Relaxed structures from a DFT study of Ir on Sc's site in Sc2O3 (Ia-3)

They can include metastable forms and reference structures, such as a clean host or a free molecule. Learned potentials proposed many of the starting structures, and made any amorphous part.

A periodic cell (IrO48Sc31), relaxed in r2SCAN with forces of up to 0.14 eV/Å left:
80
Lattice="0 0 -9.8336 0 9.8336 0 9.8336 0 0" pbc="T T T"
Sc 2.455 2.796 -9.827
O 3.533 1.285 -8.905
O 6.318 3.622 -8.905
O 1.401 6.203 -8.904
O 8.457 8.549 -8.909
O 8.905 1.372 -8.566
O 5.857 6.312 -8.556
O 0.939 3.525 -8.549
O 8.545 5.859 -8.454
O 3.974 8.44 -8.55
O 1.279 8.893 -8.463
O 6.215 0.932 -8.443
O 3.629 3.974 -8.445
Sc 4.925 2.453 -7.736
Sc 0.008 7.371 -7.749
Sc 2.806 0.008 -7.391
Sc 2.11 4.917 -7.38
Sc 7.027 4.917 -7.387
Sc 7.745 9.823 -7.386
Sc 0.018 2.446 -7.037
Sc 4.915 7.374 -7.031
O 1.295 0.93 -6.311
O 8.552 3.974 -6.327
O 3.629 5.853 -6.314
O 6.21 8.89 -6.322
O 3.983 1.39 -6.215
O 5.858 3.522 -6.216
O 0.94 6.308 -6.213
O 8.9 8.43 -6.217
O 8.445 1.287 -5.877
O 1.399 3.622 -5.86
O 6.31 6.202 -5.864
O 3.517 8.542 -5.864
Sc 2.464 2.099 -4.92
Sc 7.381 2.804 -4.932
Sc 0.002 4.912 -4.925
Sc 4.919 4.911 -4.925
Sc 2.457 7.019 -4.917
Sc 7.376 7.722 -4.931
Sc 0.003 9.827 -4.926
Sc 4.919 9.827 -4.924
O 6.321 1.28 -3.986
O 3.528 3.621 -3.986
O 8.439 6.2 -3.985
O 1.389 8.539 -3.977
O 0.939 1.39 -3.632
O 8.9 3.512 -3.636
O 3.979 6.302 -3.634
O 5.857 8.431 -3.635
O 3.629 0.931 -3.527
O 6.209 3.969 -3.534
O 1.286 5.851 -3.521
O 8.543 8.892 -3.538
Sc 4.923 2.449 -2.817
Sc 9.82 7.376 -2.81
Sc 2.095 -0.001 -2.463
Sc 2.813 4.906 -2.463
Sc 7.728 4.903 -2.469
Sc 7.033 9.815 -2.46
Sc 9.831 2.449 -2.099
Sc 4.913 7.368 -2.115
O 8.561 0.926 -1.386
O 1.294 3.961 -1.397
O 6.208 5.847 -1.406
O 3.629 8.894 -1.403
O 5.868 1.384 -1.299
O 3.979 3.508 -1.293
O 8.897 6.297 -1.301
O 0.939 8.447 -1.281
O 1.381 1.267 -0.939
O 8.44 3.618 -0.944
O 3.522 6.2 -0.945
O 6.307 8.536 -0.945
Sc 7.38 2.086 -0.003
Sc 0.003 4.91 -0.008
Sc 4.919 4.91 -0.009
Sc 7.382 7.024 -0.022
Sc 2.462 7.734 -0.013
Ir 0.001 9.824 -0.007
Sc 4.919 9.828 -0.008

A periodic cell (IrO48Sc31, charge +2, atomic moments summing to 1.9 μB), relaxed in r2SCAN:
80
Lattice="0 0 -9.8336 0 9.8336 0 9.8336 0 0" pbc="T T T"
Sc 7.336 2.117 -9.83
Sc 2.478 2.825 -9.795
O 8.509 8.604 -8.992
O 3.537 1.295 -8.904
O 6.318 3.629 -8.898
O 1.391 6.234 -8.894
O 8.988 1.322 -8.607
O 5.852 6.322 -8.557
O 0.931 3.539 -8.54
O 3.934 8.442 -8.546
O 1.228 8.989 -8.512
O 6.234 0.94 -8.444
O 3.626 3.982 -8.438
O 8.541 5.899 -8.446
Sc 4.926 2.469 -7.721
Sc 0.005 7.338 -7.719
Sc 2.824 0.039 -7.358
Sc 2.114 4.929 -7.365
Sc 7.024 4.933 -7.37
Sc 7.715 9.827 -7.341
Sc 0.039 2.478 -7.011
Sc 4.901 7.369 -7.028
O 1.294 0.931 -6.298
O 8.554 3.979 -6.325
O 3.622 5.862 -6.304
O 6.204 8.896 -6.321
O 3.98 1.396 -6.21
O 5.859 3.532 -6.214
O 0.935 6.32 -6.208
O 8.891 8.44 -6.237
O 8.441 1.291 -5.902
O 1.396 3.626 -5.855
O 6.301 6.211 -5.862
O 3.509 8.554 -5.857
Sc 4.915 0 -4.919
Sc 9.832 -0.001 -4.92
Sc 2.469 2.114 -4.909
Sc 7.367 2.809 -4.935
Sc 4.915 4.916 -4.918
Sc 9.832 4.917 -4.92
Sc 2.464 7.024 -4.903
Sc 7.363 7.719 -4.931
O 6.321 1.279 -3.982
O 3.529 3.623 -3.976
O 8.435 6.206 -3.983
O 1.389 8.543 -3.937
O 0.94 1.392 -3.602
O 8.896 3.513 -3.631
O 3.973 6.302 -3.625
O 5.852 8.437 -3.629
O 3.626 0.937 -3.517
O 6.209 3.971 -3.534
O 1.277 5.853 -3.513
O 8.537 8.901 -3.54
Sc 4.929 2.465 -2.812
Sc 9.793 7.354 -2.827
Sc 2.117 0.005 -2.497
Sc 2.809 4.902 -2.468
Sc 7.716 4.903 -2.473
Sc 7.008 9.794 -2.48
Sc 9.827 2.495 -2.12
Sc 4.904 7.364 -2.118
O 1.29 3.933 -1.393
O 6.205 5.852 -1.4
O 3.598 8.893 -1.393
O 8.603 0.845 -1.325
O 5.898 1.391 -1.293
O 3.978 3.51 -1.281
O 8.898 6.294 -1.298
O 0.842 8.511 -1.232
O 8.44 3.598 -0.944
O 3.513 6.206 -0.939
O 6.295 8.538 -0.936
O 1.323 1.23 -0.846
Ir 0 -0.001 -0.002
Sc 4.916 0 -0.002
Sc -0.001 4.916 -0.003
Sc 4.915 4.917 -0.003
Sc 7.353 7.009 -0.043
Sc 2.494 7.716 -0.009

A periodic cell (IrO48Sc31, charge +4, atomic moments summing to 1.9 μB), relaxed in r2SCAN:
80
Lattice="0 0 -9.8336 0 9.8336 0 9.8336 0 0" pbc="T T T"
Sc 2.485 2.836 -9.779
O 8.525 8.624 -9.049
O 3.535 1.296 -8.902
O 6.321 3.631 -8.894
O 1.388 6.251 -8.887
O 9.042 1.308 -8.623
O 5.854 6.326 -8.563
O 0.933 3.54 -8.541
O 3.919 8.446 -8.543
O 1.213 9.046 -8.532
O 6.247 0.947 -8.447
O 3.63 3.985 -8.432
O 8.54 5.916 -8.449
Sc 4.931 2.47 -7.715
Sc 0.004 7.328 -7.706
Sc 2.112 4.933 -7.365
Sc 7.035 4.936 -7.372
Sc 2.831 0.055 -7.345
Sc 7.702 9.832 -7.331
Sc 0.056 2.488 -7
Sc 4.896 7.371 -7.039
O 1.294 0.932 -6.292
O 8.557 3.977 -6.328
O 3.622 5.864 -6.306
O 8.886 8.445 -6.256
O 6.2 8.893 -6.325
O 3.982 1.399 -6.204
O 5.861 3.531 -6.209
O 0.937 6.325 -6.203
O 8.443 1.292 -5.916
O 1.401 3.632 -5.853
O 6.302 6.21 -5.869
O 3.506 8.556 -5.858
Sc 4.915 -0.001 -4.918
Sc 9.832 0 -4.919
Sc 2.468 2.118 -4.904
Sc 7.372 2.799 -4.939
Sc 4.915 4.916 -4.918
Sc 9.832 4.916 -4.919
Sc 2.459 7.035 -4.898
Sc 7.363 7.715 -4.935
O 6.324 1.277 -3.981
O 3.528 3.623 -3.969
O 8.43 6.201 -3.986
O 1.389 8.542 -3.922
O 0.946 1.387 -3.582
O 8.895 3.509 -3.634
O 3.969 6.303 -3.629
O 5.848 8.433 -3.635
O 3.63 0.939 -3.513
O 6.208 3.969 -3.531
O 1.274 5.855 -3.511
O 8.538 8.9 -3.546
Sc 4.933 2.462 -2.799
Sc 9.777 7.345 -2.839
Sc 2.13 0.001 -2.506
Sc 2.796 4.898 -2.467
Sc 7.719 4.9 -2.474
Sc 7 9.777 -2.495
Sc 9.829 2.505 -2.133
Sc 4.899 7.363 -2.124
O 1.292 3.918 -1.391
O 6.2 5.848 -1.406
O 3.585 8.886 -1.39
O 8.618 0.788 -1.307
O 5.912 1.386 -1.296
O 3.977 3.507 -1.276
O 8.899 6.293 -1.298
O 0.788 8.523 -1.216
O 8.444 3.582 -0.952
O 3.51 6.202 -0.945
O 6.295 8.538 -0.938
O 1.306 1.21 -0.789
Sc 7.346 7 -0.061
Sc 4.916 0 -0.003
Ir 9.832 -0.001 -0.004
Sc 7.326 2.131 -0.001
Sc 0.001 4.916 -0.003
Sc 4.915 4.916 -0.003
Sc 2.504 7.701 -0.006

A periodic cell (IrO48Sc31, charge -2), relaxed in r2SCAN with forces of up to 0.13 eV/Å left:
80
Lattice="0 0 -9.8336 0 9.8336 0 9.8336 0 0" pbc="T T T"
Sc 4.918 0.01 -9.817
Sc 7.375 2.128 -9.819
Sc 4.946 4.918 -9.829
O 3.512 1.302 -8.876
O 6.296 3.637 -8.875
O 1.392 6.191 -8.899
O 8.472 8.616 -8.922
O 0.945 3.527 -8.547
O 5.887 6.332 -8.543
O 4.008 8.462 -8.523
O 1.32 8.879 -8.48
O 6.146 0.932 -8.423
O 8.614 1.693 -8.353
O 3.629 3.98 -8.437
O 8.545 5.878 -8.449
Sc 9.832 7.418 -7.774
Sc 4.904 2.46 -7.71
Sc 2.793 0.005 -7.388
Sc 7.74 0.068 -7.406
Sc 2.101 4.917 -7.382
Sc 7.022 4.921 -7.376
Sc 9.813 2.472 -7.016
Sc 4.921 7.394 -7.026
O 1.274 0.945 -6.321
O 8.517 3.995 -6.293
O 3.625 5.852 -6.313
O 0.918 6.314 -6.25
O 6.205 8.915 -6.308
O 3.958 1.399 -6.189
O 5.837 3.534 -6.192
O 8.867 8.448 -6.245
O 1.4 3.633 -5.856
O 3.526 8.54 -5.862
O 8.423 1.293 -5.785
O 6.296 6.206 -5.848
Sc 9.81 0.003 -4.926
Sc 2.429 2.091 -4.88
Sc 7.362 2.807 -4.9
Sc 4.896 4.917 -4.898
Sc 9.821 4.907 -4.942
Sc 2.428 7.011 -4.934
Sc 7.37 7.741 -4.934
Sc 4.897 9.832 -4.903
O 1.321 8.533 -4.151
O 6.282 1.29 -3.966
O 3.5 3.635 -3.953
O 8.419 6.185 -4.007
O 0.908 1.361 -3.63
O 8.889 3.503 -3.623
O 1.287 5.756 -3.635
O 3.974 6.323 -3.613
O 5.851 8.441 -3.624
O 3.589 0.906 -3.52
O 6.186 3.974 -3.506
O 8.524 8.887 -3.539
Sc 4.872 2.436 -2.799
Sc 0.006 7.344 -2.834
Sc 7.734 4.907 -2.464
Sc 2.781 4.996 -2.42
Sc 2.048 9.66 -2.409
Sc 7.042 9.832 -2.437
Sc 0.018 2.411 -2.09
Sc 4.917 7.393 -2.079
O 1.616 7.669 -1.802
O 8.552 0.948 -1.385
O 1.287 3.983 -1.384
O 6.24 5.868 -1.394
O 3.708 8.97 -1.367
O 5.851 1.4 -1.294
O 3.971 3.536 -1.282
O 8.899 6.295 -1.302
O 1.474 1.275 -1.008
O 8.44 3.632 -0.947
O 3.633 6.196 -0.874
O 6.325 8.552 -0.933
Ir 0.114 9.748 -0.156
Sc 2.452 2.794 -0.001
Sc 0.002 4.915 -0.005
Sc 7.419 7.063 -0.02
Sc 2.435 7.72 -0.027

A periodic cell (IrO48Sc31, charge -1, atomic moments summing to 0.9 μB), relaxed in r2SCAN:
80
Lattice="0 0 -9.8336 0 9.8336 0 9.8336 0 0" pbc="T T T"
Sc 7.362 2.122 -9.832
O 3.514 1.286 -8.899
O 6.284 3.635 -8.9
O 1.397 6.191 -8.902
O 8.41 8.568 -8.868
O 5.864 6.314 -8.555
O 0.943 3.526 -8.546
O 8.543 5.857 -8.452
O 3.991 8.444 -8.545
O 1.303 8.859 -8.459
O 6.159 0.924 -8.446
O 8.684 1.622 -8.414
O 3.62 3.971 -8.449
Sc 9.831 7.395 -7.756
Sc 4.907 2.452 -7.73
Sc 2.79 0 -7.398
Sc 7.736 0.051 -7.391
Sc 2.104 4.916 -7.384
Sc 7.026 4.909 -7.386
Sc 9.821 2.469 -7.018
Sc 4.926 7.384 -7.035
O 1.284 0.939 -6.319
O 8.537 3.998 -6.292
O 3.634 5.852 -6.324
O 6.213 8.904 -6.316
O 3.97 1.391 -6.209
O 5.853 3.52 -6.21
O 0.932 6.312 -6.224
O 8.897 8.449 -6.22
O 6.31 6.205 -5.867
O 3.53 8.542 -5.871
O 8.451 1.292 -5.797
O 1.403 3.636 -5.849
Sc 2.45 2.096 -4.914
Sc 7.378 2.81 -4.91
Sc -0.001 4.914 -4.923
Sc 4.918 4.915 -4.925
Sc 2.455 7.017 -4.94
Sc 7.384 7.73 -4.935
Sc -0.001 9.83 -4.924
Sc 4.918 9.831 -4.925
O 6.304 1.286 -3.978
O 3.526 3.622 -3.983
O 8.429 6.191 -3.998
O 1.385 8.534 -4.049
O 0.937 1.379 -3.63
O 8.9 3.515 -3.624
O 1.297 5.831 -3.553
O 3.979 6.305 -3.639
O 5.864 8.436 -3.641
O 3.622 0.923 -3.534
O 6.199 3.973 -3.524
O 8.547 8.888 -3.53
Sc 4.908 2.44 -2.812
Sc 0.01 7.36 -2.831
Sc 2.806 4.913 -2.463
Sc 7.729 4.912 -2.464
Sc 2.096 9.777 -2.461
Sc 7.041 9.827 -2.45
Sc 0.001 2.431 -2.094
Sc 4.927 7.374 -2.12
O 8.529 0.967 -1.389
O 1.288 3.969 -1.395
O 6.21 5.853 -1.399
O 1.139 8.215 -1.429
O 3.672 8.899 -1.408
O 5.84 1.381 -1.303
O 3.97 3.513 -1.293
O 8.892 6.3 -1.303
O 1.419 1.257 -0.982
O 3.547 6.19 -0.95
O 8.437 3.636 -0.948
O 6.319 8.539 -0.95
Sc 2.438 2.784 -0.001
Sc 4.917 4.913 -0.006
Sc 9.832 4.913 -0.006
Sc 7.394 7.039 -0.016
Sc 2.471 7.707 -0.02
Sc 4.915 9.829 -0.009
Ir 9.832 9.831 -0.005

A periodic cell (IrO48Sc31, charge +1, atomic moments summing to 1 μB), relaxed in r2SCAN with forces of up to 0.14 eV/Å left:
80
Lattice="0 0 -9.8336 0 9.8336 0 9.8336 0 0" pbc="T T T"
Sc 2.462 2.807 -9.813
O 8.492 8.583 -8.965
O 3.536 1.288 -8.906
O 6.316 3.629 -8.899
O 1.4 6.208 -8.899
O 8.931 1.353 -8.59
O 5.862 6.316 -8.56
O 3.952 8.439 -8.551
O 0.937 3.528 -8.546
O 1.267 8.937 -8.506
O 6.222 0.935 -8.449
O 3.631 3.97 -8.445
O 8.549 5.887 -8.45
Sc 4.93 2.459 -7.724
Sc 0.017 7.361 -7.741
Sc 2.814 0.022 -7.376
Sc 2.117 4.918 -7.376
Sc 7.033 4.923 -7.381
Sc 7.734 9.826 -7.367
Sc 0.021 2.456 -7.032
Sc 4.91 7.369 -7.036
O 1.294 0.931 -6.307
O 8.553 3.972 -6.324
O 3.63 5.854 -6.312
O 6.208 8.889 -6.326
O 3.978 1.391 -6.212
O 5.864 3.525 -6.213
O 0.94 6.312 -6.215
O 8.899 8.435 -6.232
O 8.446 1.283 -5.887
O 1.395 3.619 -5.865
O 6.308 6.202 -5.868
O 3.517 8.547 -5.867
Sc 2.464 2.107 -4.913
Sc 7.376 2.799 -4.932
Sc 0.002 4.91 -4.924
Sc 4.92 4.912 -4.925
Sc 2.462 7.022 -4.918
Sc 7.375 7.715 -4.936
Sc 0.003 9.828 -4.923
Sc 4.92 9.828 -4.925
O 6.322 1.275 -3.983
O 3.533 3.62 -3.982
O 8.443 6.202 -3.985
O 1.395 8.537 -3.962
O 0.941 1.388 -3.616
O 8.898 3.509 -3.634
O 3.974 6.296 -3.635
O 5.86 8.432 -3.638
O 3.631 0.932 -3.524
O 6.209 3.967 -3.536
O 1.286 5.85 -3.524
O 8.544 8.89 -3.541
Sc 4.929 2.452 -2.813
Sc 9.816 7.365 -2.819
Sc 2.804 4.896 -2.468
Sc 7.723 4.904 -2.473
Sc 2.104 9.829 -2.483
Sc 7.025 9.801 -2.473
Sc 9.822 2.462 -2.108
Sc 4.912 7.363 -2.125
O 1.289 3.935 -1.397
O 6.207 5.85 -1.405
O 3.616 8.885 -1.402
O 8.572 0.884 -1.343
O 5.886 1.383 -1.296
O 3.977 3.506 -1.288
O 8.903 6.295 -1.302
O 0.908 8.469 -1.26
O 8.44 3.614 -0.95
O 3.523 6.192 -0.952
O 1.346 1.237 -0.885
O 6.304 8.534 -0.943
Sc 7.358 2.113 -0.002
Sc 0.002 4.911 -0.007
Sc 4.92 4.912 -0.007
Sc 7.375 7.012 -0.037
Sc 2.482 7.709 -0.014
Ir 0.002 9.828 -0.007
Sc 4.919 9.826 -0.009

A periodic cell (IrO48Sc31, charge +3, atomic moments summing to 2.8 μB), relaxed in r2SCAN with forces of up to 0.15 eV/Å left:
80
Lattice="0 0 -9.8336 0 9.8336 0 9.8336 0 0" pbc="T T T"
Sc 2.492 2.84 -9.783
O 8.529 8.623 -9.045
O 3.539 1.297 -8.905
O 6.321 3.629 -8.899
O 1.386 6.253 -8.889
O 9.042 1.303 -8.625
O 5.852 6.323 -8.56
O 0.93 3.54 -8.539
O 3.918 8.446 -8.545
O 1.21 9.043 -8.533
O 6.25 0.945 -8.449
O 3.628 3.983 -8.437
O 8.542 5.914 -8.448
Sc 4.934 2.475 -7.713
Sc 0.002 7.323 -7.703
Sc 2.12 4.934 -7.361
Sc 7.028 4.936 -7.368
Sc 2.839 0.054 -7.342
Sc 7.699 9.831 -7.326
Sc 0.051 2.495 -6.996
Sc 4.895 7.364 -7.031
O 1.295 0.932 -6.296
O 8.556 3.98 -6.324
O 3.62 5.864 -6.301
O 8.886 8.447 -6.254
O 6.201 8.896 -6.325
O 3.981 1.4 -6.206
O 5.863 3.535 -6.214
O 0.934 6.322 -6.205
O 8.446 1.29 -5.916
O 1.399 3.629 -5.853
O 6.298 6.212 -5.868
O 3.51 8.559 -5.857
Sc 0 0 -4.918
Sc 4.916 0 -4.92
Sc 2.473 2.122 -4.9
Sc 7.363 2.803 -4.94
Sc 4.916 4.917 -4.92
Sc 9.832 4.916 -4.919
Sc 2.468 7.029 -4.901
Sc 7.357 7.711 -4.937
O 6.322 1.275 -3.982
O 3.535 3.622 -3.971
O 8.432 6.204 -3.987
O 1.387 8.541 -3.922
O 0.945 1.387 -3.583
O 8.896 3.511 -3.634
O 3.968 6.298 -3.623
O 5.849 8.433 -3.633
O 3.63 0.937 -3.515
O 6.211 3.968 -3.537
O 1.275 5.854 -3.514
O 8.535 8.901 -3.543
Sc 4.937 2.467 -2.807
Sc 9.778 7.339 -2.843
Sc 2.131 0.004 -2.514
Sc 2.801 4.895 -2.472
Sc 7.712 4.899 -2.478
Sc 6.992 9.779 -2.496
Sc 9.829 2.51 -2.136
Sc 4.899 7.358 -2.124
O 1.289 3.919 -1.389
O 6.203 5.849 -1.403
O 3.58 8.887 -1.391
O 8.622 0.79 -1.307
O 5.913 1.387 -1.292
O 3.979 3.511 -1.278
O 8.901 6.294 -1.3
O 0.79 8.53 -1.213
O 8.445 3.581 -0.95
O 3.51 6.202 -0.941
O 6.293 8.535 -0.934
O 1.302 1.209 -0.792
Sc 7.339 6.992 -0.056
Ir 9.831 -0.001 -0.002
Sc 7.324 2.132 0.001
Sc 4.917 4.917 -0.002
Sc 9.831 4.917 -0.002
Sc 2.509 7.701 -0.006
Sc 4.915 9.832 -0.003

A periodic cell (IrO48Sc31, charge -4), relaxed in r2SCAN with forces of up to 0.25 eV/Å left:
80
Lattice="0 0 -9.8336 0 9.8336 0 9.8336 0 0" pbc="T T T"
Sc 7.377 2.133 -9.804
Sc 4.957 4.944 -9.83
Sc 2.5 7.695 -9.717
O 6.295 3.643 -8.878
O 1.418 6.141 -8.875
O 3.517 1.316 -8.844
O 8.271 8.467 -8.71
O 0.97 3.512 -8.535
O 8.552 5.81 -8.46
O 5.868 6.314 -8.539
O 4.077 8.478 -8.502
O 6.163 0.949 -8.428
O 8.732 1.583 -8.446
O 3.662 4.011 -8.41
O 1.438 8.706 -8.231
Sc 9.823 7.429 -7.758
Sc 4.915 2.46 -7.708
Sc 7.756 0.046 -7.419
Sc 2.098 4.914 -7.365
Sc 7.039 4.921 -7.393
Sc 2.815 9.823 -7.36
Sc 9.817 2.47 -7.035
Sc 4.947 7.392 -7.016
O 1.306 0.98 -6.349
O 8.54 4.009 -6.278
O 3.627 5.862 -6.304
O 6.215 8.915 -6.305
O 4.014 1.4 -6.181
O 5.862 3.527 -6.187
O 0.915 6.298 -6.207
O 8.937 8.461 -6.224
O 6.301 6.188 -5.872
O 8.46 1.325 -5.81
O 1.404 3.653 -5.839
O 3.556 8.54 -5.823
Sc 7.385 7.739 -4.986
Sc 0.006 0.029 -4.933
Sc 4.934 0 -4.879
Sc 2.469 2.116 -4.923
Sc 7.393 2.809 -4.874
Sc 0.004 4.935 -4.883
Sc 4.92 4.919 -4.902
Sc 2.421 7.024 -4.924
O 1.356 8.536 -4.056
O 6.295 1.302 -3.975
O 3.525 3.64 -3.971
O 8.41 6.215 -3.988
O 8.412 8.96 -3.783
O 0.965 1.466 -3.731
O 8.914 3.533 -3.605
O 3.974 6.314 -3.622
O 5.829 8.402 -3.629
O 3.623 0.923 -3.54
O 6.201 3.979 -3.51
O 1.305 5.843 -3.548
Sc 4.901 2.417 -2.796
Sc 9.723 7.509 -2.786
Sc 7.758 4.895 -2.432
Sc 2.803 4.952 -2.441
Sc 7.093 9.736 -2.406
Sc 2.044 9.765 -2.416
Sc 0.091 2.358 -2.089
Sc 4.905 7.389 -2.084
O 8.332 1.238 -1.535
O 1.312 4.037 -1.375
O 6.219 5.86 -1.408
O 3.651 8.892 -1.367
O 5.769 1.385 -1.272
O 4.019 3.575 -1.29
O 8.908 6.24 -1.31
O 1.205 8.046 -1.304
Ir 9.559 9.479 -1.16
O 1.705 1.434 -1.111
O 8.447 3.671 -0.893
O 3.565 6.2 -0.904
O 6.24 8.529 -0.908
Sc 4.89 0.027 -0.006
Sc 2.488 2.84 -0.007
Sc 0.01 4.909 -0.008
Sc 7.466 7.096 -0.05

A periodic cell (IrO48Sc31, charge -3, atomic moments summing to 0.9 μB), relaxed in r2SCAN with forces of up to 0.19 eV/Å left:
80
Lattice="0 0 -9.8336 0 9.8336 0 9.8336 0 0" pbc="T T T"
Sc 7.389 2.134 -9.822
Sc 0.012 4.918 -9.825
Sc 4.958 4.94 -9.827
Sc 2.513 7.693 -9.713
O 3.52 1.315 -8.855
O 6.312 3.634 -8.89
O 1.424 6.145 -8.867
O 8.332 8.475 -8.748
O 8.741 1.571 -8.471
O 0.973 3.515 -8.534
O 8.552 5.815 -8.455
O 5.874 6.317 -8.538
O 4.072 8.475 -8.507
O 6.171 0.945 -8.441
O 3.671 4.009 -8.408
O 1.423 8.724 -8.267
Sc 4.923 2.456 -7.709
Sc 0.005 7.417 -7.743
Sc 7.761 0.042 -7.43
Sc 2.109 4.909 -7.355
Sc 7.038 4.92 -7.388
Sc 2.806 9.826 -7.369
Sc 9.814 2.466 -7.043
Sc 4.944 7.388 -7.013
O 1.299 0.972 -6.338
O 8.541 4.004 -6.281
O 3.631 5.864 -6.296
O 6.214 8.914 -6.312
O 3.998 1.407 -6.184
O 5.866 3.525 -6.191
O 0.929 6.303 -6.199
O 8.924 8.455 -6.219
O 6.305 6.193 -5.863
O 8.453 1.315 -5.823
O 1.399 3.644 -5.836
O 3.54 8.543 -5.83
Sc 7.379 7.747 -4.976
Sc -0.001 0.022 -4.944
Sc 4.92 0.004 -4.9
Sc 2.455 2.107 -4.913
Sc 7.392 2.804 -4.884
Sc 0.008 4.937 -4.895
Sc 4.92 4.915 -4.907
Sc 2.426 7.029 -4.913
O 6.285 1.297 -3.982
O 3.522 3.633 -3.969
O 8.412 6.218 -3.985
O 1.347 8.539 -4.011
O 0.935 1.436 -3.698
O 8.438 8.953 -3.727
O 8.918 3.544 -3.612
O 3.976 6.313 -3.622
O 5.826 8.414 -3.631
O 3.613 0.915 -3.535
O 6.203 3.972 -3.513
O 1.299 5.85 -3.538
Sc 4.896 2.426 -2.802
Sc 9.729 7.465 -2.797
Sc 7.75 4.9 -2.44
Sc 2.812 4.953 -2.445
Sc 2.054 9.79 -2.401
Sc 7.033 9.756 -2.434
Sc 0.108 2.456 -2.098
Sc 4.902 7.385 -2.084
O 8.413 1.18 -1.593
O 1.314 4.064 -1.37
O 6.217 5.859 -1.408
O 3.637 8.893 -1.364
O 5.808 1.379 -1.286
O 4.025 3.57 -1.289
O 8.9 6.238 -1.305
O 1.15 8.084 -1.267
O 1.692 1.47 -1.138
Ir 9.498 9.43 -1.052
O 8.463 3.652 -0.913
O 3.565 6.201 -0.907
O 6.238 8.531 -0.916
Sc 4.893 0.027 -0.002
Sc 2.495 2.846 0
Sc 7.451 7.084 -0.039

A periodic cell (IrO48Sc31), relaxed in r2SCAN with forces of up to 0.16 eV/Å left:
80
Lattice="0 0 -9.8336 0 9.8336 0 9.8336 0 0" pbc="T T T"
Sc 0.022 0.017 -9.815
Sc 4.903 0.019 -9.823
Sc 7.372 2.103 -9.829
Sc 4.904 4.913 -9.826
Sc 9.815 4.922 -9.83
Sc 7.365 7.029 -9.819
Sc 2.455 7.732 -9.831
O 3.437 1.295 -8.952
O 6.299 3.625 -8.892
O 1.389 6.202 -8.894
O 8.469 8.546 -8.89
O 8.889 1.391 -8.537
O 0.912 3.536 -8.541
O 5.829 6.318 -8.531
O 4.017 8.472 -8.511
O 6.197 0.937 -8.438
O 3.613 3.974 -8.434
O 8.531 5.86 -8.43
O 1.348 8.877 -8.436
Sc 4.899 2.443 -7.743
Sc 0.021 7.374 -7.716
Sc 2.095 4.911 -7.369
Sc 7.01 4.913 -7.37
Ir 2.871 9.823 -7.37
Sc 7.727 9.826 -7.37
Sc 0.02 2.446 -7.025
Sc 4.9 7.379 -6.995
O 1.352 0.947 -6.314
O 8.531 3.963 -6.313
O 3.612 5.85 -6.303
O 6.2 8.883 -6.299
O 4.019 1.341 -6.229
O 5.827 3.503 -6.209
O 0.912 6.287 -6.198
O 8.891 8.429 -6.203
O 8.468 1.275 -5.852
O 1.389 3.62 -5.845
O 6.298 6.196 -5.845
O 3.449 8.521 -5.778
Sc 2.457 2.088 -4.913
Sc 7.366 2.791 -4.923
Sc 4.904 4.908 -4.913
Sc 9.815 4.898 -4.911
Sc 2.422 6.994 -4.904
Sc 7.375 7.719 -4.909
Sc 0.024 9.804 -4.93
Sc 4.906 9.802 -4.913
O 6.302 1.275 -3.978
O 3.516 3.616 -3.981
O 8.428 6.197 -3.97
O 1.373 8.526 -3.949
O 0.934 1.387 -3.64
O 8.876 3.508 -3.629
O 3.967 6.299 -3.619
O 5.852 8.425 -3.618
O 3.623 0.932 -3.525
O 6.197 3.969 -3.526
O 1.264 5.836 -3.507
O 8.541 8.895 -3.526
Sc 4.91 2.452 -2.809
Sc 9.819 7.369 -2.795
Sc 2.803 4.909 -2.453
Sc 7.71 4.909 -2.455
Sc 2.099 9.828 -2.454
Sc 7.021 9.828 -2.452
Sc 9.818 2.451 -2.112
Sc 4.91 7.369 -2.098
O 8.54 0.929 -1.381
O 1.264 3.981 -1.399
O 6.197 5.85 -1.382
O 3.622 8.892 -1.38
O 5.849 1.397 -1.285
O 3.966 3.519 -1.286
O 8.875 6.31 -1.279
O 0.932 8.436 -1.269
O 1.373 1.296 -0.959
O 8.427 3.623 -0.937
O 3.516 6.204 -0.927
O 6.3 8.547 -0.925
Sc 2.423 2.826 0.001
